With PBEsol0, we obtain for wurtzite cadmium sulfide (space group P6_3mc, #186) (-0.5% uniaxial strain along [1-100]) a calculated minimum direct energy gap of 2.459 eV. Experiment gives unstrained CdS (P63mc) a band gap of 2.42 eV.

With DSH, we obtain for Li2SnO3 (lithium stannate) (space group Cmmm, #65) (+2.4% uniaxial strain along [100], other dimensions held) a calculated minimum direct energy gap of 5.848 eV.

With r2SCANh, we obtain for YSc2GaN4 (space group Cmmm, #65) a calculated minimum direct energy gap of 1.539 eV.

With sX-LDA, we obtain for In2Ga2AlAs5 (space group I-4m2, #119) a calculated minimum direct energy gap of 0.772 eV.

Calculations on Ag2GeTeO6 (space group R3, #146) with DFT-PBEsol (remark: doubtful: the gap is so narrow that the bands may be crossed or inverted) yield a calculated minimum direct energy gap of 0.118 eV.

With GW (G0W0 from HSE06), we obtain for CsRbHOCl (space group P1, #1) (+1.5% biaxial strain in the (001) plane) a calculated minimum direct energy gap of 6.082 eV.

Calculations on ZnAlBO4 (space group I-4, #82) with vdW-DF3-opt1 yield a calculated minimum direct energy gap of 4.311 eV.

Calculations on tetradymite-type Sb2SeTe2 (space group R-3m, #166) (+6.75% shear strain between [1-100] and [0001]) with GW (G0W0 from HSE06) yield a calculated minimum direct energy gap of 0.354 eV. As measured, unstrained Sb2SeTe2 (R-3m) has a band gap of 0.34 eV (296 K, optical transmission).

Calculations on CaV2O6 (calcium metavanadate) (space group C2/m, #12) with DD-RSH-CAM+SOC yield a calculated minimum direct energy gap of 6.479 eV.

Calculations on LaCoPoO6 (space group P312) (+3% biaxial strain in the (0001) plane) with DFT-HSE06 yield a calculated minimum direct energy gap of 2.896 eV.

Calculations on HfS3 (hafnium trisulfide) (space group P2_1/m, #11) (+3% uniaxial strain along [100]) with HSE06+D3 yield a calculated minimum direct energy gap of 1.942 eV, a strain-induced change in total energy of 5.416 meV atom⁻¹ and a uniaxial stress σ (positive in tension) of 2.802 GPa. Measurements on HfS3 (monoclinic ZrSe3-type, P21/m) find a smallest direct gap of 2.3 eV (nanostructure, UV-vis-NIR absorption).

Calculations on Y4S4TeSe (space group C2/m) with DFT-HSE06 yield a calculated minimum direct energy gap of 2.847 eV.